DFT results

Within r2SCAN+rVV10, Bi2O3 (space group Pnma, No. 62) is found to have a cell volume per atom of 16.5 Å3/atom. As measured, Bi2O3 (P-421c) has a volume of 16.88 Å³/atom (diffraction).